DFT results

SevenNet-0 (machine-learned potential) predicts that ZnSc2O4 (space group Fd-3m) has a Hill-averaged shear modulus GH of 61.94 GPa, an E_VRH of 162.5 GPa, an elastic stiffness coefficient c11 of 208.6 GPa, an elastic stiffness coefficient c12 of 111.7 GPa, an elastic stiffness coefficient c44 of 72.96 GPa and a Poisson's ratio (Voigt–Reuss–Hill average) of 0.312. MACE-MPA-0 (machine-learned potential) gives zinc-blende scandium nitride (space group F-43m, No. 216) a Hill-averaged shear modulus GH of 40.68 GPa, an E_VRH of 111.4 GPa, an elastic stiffness coefficient c11 of 174.6 GPa, an elastic stiffness coefficient c12 of 125.4 GPa, an elastic stiffness coefficient c44 of 57.00 GPa and a Poisson's ratio (Voigt–Reuss–Hill average) of 0.369. Experimentally, SnTe (Fm-3m) has a shear modulus of 19.7 GPa (ultrasonic pulse echo), a Young's modulus of 51.2 GPa (ultrasonic pulse echo) and a Poisson's ratio of 0.267 (isotropic average of measured elastic constants). rVV10 predicts that tin telluride (space group Pnma, No. 62) has a Hill-averaged shear modulus GH of 11.28 GPa, an E_VRH of 29.23 GPa and a Poisson's ratio (Voigt–Reuss–Hill average) of 0.296. PET-OMat-S (machine-learned potential) gives TlVC2 (space group R3m, No. 160) a Hill-averaged shear modulus GH of 43.50 GPa, an E_VRH of 115.7 GPa, an elastic stiffness coefficient c11 of 182.8 GPa, an elastic stiffness coefficient c12 of 111.3 GPa, an elastic stiffness coefficient c13 of 56.02 GPa and an elastic stiffness coefficient c33 of 212.1 GPa. MACE-MPA-0 (machine-learned potential) predicts that Ba2PbZrO6 (space group P4/mmm, No. 123) has a Hill-averaged shear modulus GH of 64.83 GPa, an E_VRH of 164.6 GPa, an elastic stiffness coefficient c11 of 223.3 GPa, an elastic stiffness coefficient c12 of 66.91 GPa, an elastic stiffness coefficient c13 of 67.65 GPa and an elastic stiffness coefficient c33 of 220.8 GPa. PET-MAD-S 1.6+D3(BJ) (machine-learned potential) gives Cd3HgZn2Se6 (space group P3m1, No. 156) a Hill-averaged shear modulus GH of 17.39 GPa, an E_VRH of 47.03 GPa, an elastic stiffness coefficient c11 of 74.18 GPa, an elastic stiffness coefficient c12 of 40.80 GPa, an elastic stiffness coefficient c13 of 38.18 GPa and an elastic stiffness coefficient c33 of 97.56 GPa. As measured, Si (Fd-3m) has a Young's modulus of 160 GPa (300 K, nominal value) and a microindentation hardness of 1150 kgf/mm². As measured, Si (cubic, Fd-3m) has a longitudinal speed of sound of 8.98 km/s (0 K). As measured, Si (diamond cubic, Fd-3m) has a shear modulus of 63.7 GPa (300 K, square root of c44(c11-c12)/2 from single-crystal constants). As measured, Si (diamond, Fd-3m) has a Poisson's ratio of 0.22 (single crystal). PET-OMat-S (machine-learned potential) gives silicon (space group Ia-3, No. 206) a Hill-averaged shear modulus GH of 50.93 GPa, an E_VRH of 126.7 GPa, an E − E(C2/m) of 84.37 meV/atom, a Poisson's ratio (Voigt–Reuss–Hill average) of 0.244, a HV (empirical estimate) of 7.691 GPa and a longitudinal acoustic velocity (polycrystalline average) of 7.706 km s⁻¹. MACE-MPA-0+D3(BJ) (machine-learned potential) gives B4N3P (space group P-6m2, No. 187) a Hill-averaged shear modulus GH of 57.48 GPa, an E_VRH of 154.0 GPa, an elastic stiffness coefficient c11 of 675.6 GPa, an elastic stiffness coefficient c12 of 396.9 GPa, an elastic stiffness coefficient c13 of -10.54 GPa and an elastic stiffness coefficient c33 of 91.71 GPa. PET-OMat-S (machine-learned potential) predicts that Mn3Se2 (space group P4mm, No. 99) has a Hill-averaged shear modulus GH of 30.71 GPa, an E_VRH of 76.91 GPa, a Poisson's ratio (Voigt–Reuss–Hill average) of 0.252, a longitudinal acoustic velocity (polycrystalline average) of 3.792 km s⁻¹, an aggregate shear-wave velocity VS of 2.183 km s⁻¹ and an elastic Debye temperature θD of 282.7 K. PET-OMat-S (machine-learned potential) predicts that NbNi4Sn (space group F-43m, No. 216) has a Hill-averaged shear modulus GH of 47.19 GPa, an E_VRH of 130.1 GPa, an elastic stiffness coefficient c11 of 219.5 GPa, an elastic stiffness coefficient c12 of 156.6 GPa, an elastic stiffness coefficient c44 of 61.96 GPa and a Poisson's ratio (Voigt–Reuss–Hill average) of 0.378. PET-OMAD-S (machine-learned potential) gives In4AlAsSb4 (space group R-3m) a Hill-averaged shear modulus GH of 18.80 GPa, an E_VRH of 50.67 GPa, an elastic stiffness coefficient c11 of 81.49 GPa, an elastic stiffness coefficient c12 of 33.46 GPa, an elastic stiffness coefficient c13 of 49.41 GPa and an elastic stiffness coefficient c33 of 70.60 GPa. MACE-MPA-0 (machine-learned potential) predicts that MgNiO2 (space group P-3m1, No. 164) has a Hill-averaged shear modulus GH of 105.6 GPa, an E_VRH of 262.1 GPa, a Γ-point frequency of the computational cell's topmost phonon branch of 570.3 cm^-1, an energy per atom referenced to the P3m1 atomic arrangement of -2.667 meV/atom, a Poisson's ratio (Voigt–Reuss–Hill average) of 0.241 and a longitudinal acoustic velocity (polycrystalline average) of 7.919 km s⁻¹. MACE-MPA-0 (machine-learned potential) gives PbSi11 (space group P3m1, No. 156) a Hill-averaged shear modulus GH of 36.36 GPa, an E_VRH of 94.38 GPa, an elastic stiffness coefficient c11 of 132.3 GPa, an elastic stiffness coefficient c12 of 49.01 GPa, an elastic stiffness coefficient c13 of 47.85 GPa and an elastic stiffness coefficient c33 of 146.5 GPa. PET-MAD-S 1.6 (machine-learned potential) predicts that WRu3O8 (space group P2/m) has a Hill-averaged shear modulus GH of 86.77 GPa, an E_VRH of 230.4 GPa, a Poisson's ratio (Voigt–Reuss–Hill average) of 0.328, a longitudinal acoustic velocity (polycrystalline average) of 6.532 km s⁻¹, an aggregate shear-wave velocity VS of 3.306 km s⁻¹ and an elastic Debye temperature θD of 500.4 K. SevenNet-l3i5 (machine-learned potential) gives VIr3 (space group Pm-3m, No. 221) (same cell size and shape as TaIr3) a Hill-averaged shear modulus GH of 107.6 GPa, an E_VRH of 276.9 GPa, an elastic stiffness coefficient c11 of 313.0 GPa, an elastic stiffness coefficient c12 of 167.7 GPa, an elastic stiffness coefficient c44 of 140.1 GPa and a Poisson's ratio (Voigt–Reuss–Hill average) of 0.286. SevenNet-0 (machine-learned potential) predicts that MnAg (space group Pm-3m, No. 221) (remark: not the ground state) has a Hill-averaged shear modulus GH of 16.42 GPa, an E_VRH of 47.08 GPa, an elastic stiffness coefficient c11 of 122.4 GPa, an elastic stiffness coefficient c12 of 115.1 GPa, an elastic stiffness coefficient c44 of 38.87 GPa and a Poisson's ratio (Voigt–Reuss–Hill average) of 0.433. When GaSb (F-43m) is measured, the shear modulus is 34.2 GPa (isotropic average of measured elastic constants), the Young's modulus is 85 GPa (polycrystal, 298 K), the C11 is 88.5 GPa (ZnS type, single crystal, adiabatic), the C12 is 40.23 GPa (single crystal, 300 K), the C44 is 43.3 GPa (single crystal, 298 K, adiabatic) and the Poisson's ratio is 0.31 (zincblende). GGA-PBE gives zinc-blende GaSb (space group F-43m) a Hill-averaged shear modulus GH of 28.46 GPa, an E_VRH of 70.73 GPa, an elastic stiffness coefficient c11 of 72.83 GPa, an elastic stiffness coefficient c12 of 32.25 GPa, an elastic stiffness coefficient c44 of 35.70 GPa and a Poisson's ratio (Voigt–Reuss–Hill average) of 0.242. PET-OMat-S+D3(BJ) (machine-learned potential) gives Bi3SbTe6 (space group R-3m, No. 166) a Hill-averaged shear modulus GH of 16.97 GPa, an E_VRH of 44.37 GPa, a Γ-point frequency of the computational cell's topmost phonon branch of 148.5 cm^-1 and an energy per atom referenced to the Pm atomic arrangement of -0.072 meV/atom. PET-MAD-S 1.6 (machine-learned potential) predicts that HfZrW2Mo2 (space group Imm2, No. 44) has a Hill-averaged shear modulus GH of 82.13 GPa and an E_VRH of 212.7 GPa. PET-OMat-S (machine-learned potential) predicts that CsLiTa2O6 (space group Fm-3m, No. 225) (external pressure of 2.5 GPa) has a Hill-averaged shear modulus GH of 119.8 GPa, an E_VRH of 298.6 GPa, an elastic stiffness coefficient c11 of 407.2 GPa, an elastic stiffness coefficient c12 of 90.60 GPa, an elastic stiffness coefficient c44 of 99.30 GPa and a Poisson's ratio (Voigt–Reuss–Hill average) of 0.246. As measured, CoSi2 (Fm-3m) has a Young's modulus of 160 GPa, a C11 of 225 GPa (single crystal, 298 K, ultrasonic), a C12 of 138 GPa (single crystal, 298 K, ultrasonic) and a C44 of 84 GPa (single crystal, 298 K, ultrasonic). GFN1-xTB (tight binding) gives fluorite-type cobalt disilicide a Hill-averaged shear modulus GH of 43.76 GPa, an E_VRH of 121.1 GPa, an elastic stiffness coefficient c11 of 217.0 GPa, an elastic stiffness coefficient c12 of 151.4 GPa and an elastic stiffness coefficient c44 of 53.06 GPa. MACE-MPA-0 (machine-learned potential) gives Hf3Zr2N5 (space group R-3m) a Hill-averaged shear modulus GH of 130.5 GPa, an E_VRH of 336.0 GPa, an elastic stiffness coefficient c11 of 434.9 GPa, an elastic stiffness coefficient c12 of 172.0 GPa, an elastic stiffness coefficient c13 of 191.5 GPa and an elastic stiffness coefficient c33 of 392.8 GPa. PET-OMAD-S+D3(BJ) (machine-learned potential) predicts that ordered In0.5Ga0.5Sb (space group P3m1, No. 156) has a Hill-averaged shear modulus GH of 21.60 GPa, an E_VRH of 56.44 GPa, an elastic stiffness coefficient c11 of 77.27 GPa, an elastic stiffness coefficient c12 of 36.04 GPa, an elastic stiffness coefficient c13 of 29.03 GPa and an elastic stiffness coefficient c33 of 95.85 GPa. GFN1-xTB (tight binding) predicts that ordered GaSb0.25As0.75 (space group P-43m, No. 215) has a Hill-averaged shear modulus GH of 25.20 GPa, an E_VRH of 65.89 GPa, an elastic stiffness coefficient c11 of 81.35 GPa, an elastic stiffness coefficient c12 of 44.74 GPa, an elastic stiffness coefficient c44 of 31.22 GPa and a Poisson's ratio (Voigt–Reuss–Hill average) of 0.307. Experiment gives Ru (P63/mmc) a shear modulus of 172 GPa and a Young's modulus of 422 GPa (annealed). Experiment gives Ru (hcp, P63/mmc) a Poisson's ratio of 0.25 (298 K, annealed). CHGNet 0.3.0 (machine-learned potential) gives Ru (space group Fm-3m) a Hill-averaged shear modulus GH of 43.86 GPa, an E_VRH of 125.1 GPa, an elastic stiffness coefficient c11 of 303.6 GPa, an elastic stiffness coefficient c12 of 273.8 GPa, an elastic stiffness coefficient c44 of 86.95 GPa and a Poisson's ratio (Voigt–Reuss–Hill average) of 0.426. In the lab, Cu2S (α, Aem2) shows a Debye temperature of 300 K. r2SCAN+rVV10 gives Cu2S (space group Cmcm) a Hill-averaged shear modulus GH of 24.47 GPa, an E_VRH of 64.93 GPa, a Poisson's ratio (Voigt–Reuss–Hill average) of 0.327, a longitudinal acoustic velocity (polycrystalline average) of 4.128 km s⁻¹, an aggregate shear-wave velocity VS of 2.095 km s⁻¹ and an elastic Debye temperature θD of 278.6 K. SevenNet-0 (machine-learned potential) predicts that FePI (space group Pmn21, No. 31) has a Hill-averaged shear modulus GH of 33.65 GPa, an E_VRH of 89.46 GPa, a Poisson's ratio (Voigt–Reuss–Hill average) of 0.329, a longitudinal acoustic velocity (polycrystalline average) of 4.511 km s⁻¹, an aggregate shear-wave velocity VS of 2.277 km s⁻¹ and an elastic Debye temperature θD of 288.8 K. MACE-MPA-0 (machine-learned potential) predicts that K2NbBiO6 (space group Fm-3m, No. 225) has a Hill-averaged shear modulus GH of 84.77 GPa, an E_VRH of 206.5 GPa, a Poisson's ratio (Voigt–Reuss–Hill average) of 0.218, a longitudinal acoustic velocity (polycrystalline average) of 6.545 km s⁻¹, an aggregate shear-wave velocity VS of 3.929 km s⁻¹ and an elastic Debye temperature θD of 531.9 K. MACE-MPA-0 (machine-learned potential) gives InB2N2P (space group P3m1) (remark: doubtful: it relaxed to a cell whose proportions differ from the given one's by over 8%) a Hill-averaged shear modulus GH of 60.93 GPa, an E_VRH of 164.6 GPa, an elastic stiffness coefficient c11 of 267.5 GPa, an elastic stiffness coefficient c12 of 133.8 GPa, an elastic stiffness coefficient c13 of 151.9 GPa and an elastic stiffness coefficient c33 of 243.1 GPa. SevenNet-l3i5 (machine-learned potential) gives Co9Pt2Pd (space group P4/mmm) a Hill-averaged shear modulus GH of 92.68 GPa, an E_VRH of 239.6 GPa, an elastic stiffness coefficient c11 of 273.7 GPa, an elastic stiffness coefficient c12 of 149.4 GPa, an elastic stiffness coefficient c13 of 155.4 GPa and an elastic stiffness coefficient c33 of 265.3 GPa. PET-MAD-S 1.6 (machine-learned potential) predicts that Ag2ZnSnS4 (space group Pmn21) has a Hill-averaged shear modulus GH of 14.95 GPa, an E_VRH of 41.22 GPa, an E − E(I-4) of 9.94 meV/atom, a Poisson's ratio (Voigt–Reuss–Hill average) of 0.379, a longitudinal acoustic velocity (polycrystalline average) of 4.015 km s⁻¹ and an aggregate shear-wave velocity VS of 1.772 km s⁻¹. MACE-MPA-0+D3(BJ) (machine-learned potential) predicts that ordered InSe0.5S0.5 (space group P-1, No. 2) has a Hill-averaged shear modulus GH of 18.42 GPa, an E_VRH of 48.31 GPa, a Γ-point frequency of the computational cell's topmost phonon branch of 280.4 cm^-1, an energy per atom referenced to the P21/m atomic arrangement of -2.158 meV/atom and a Poisson's ratio (Voigt–Reuss–Hill average) of 0.312.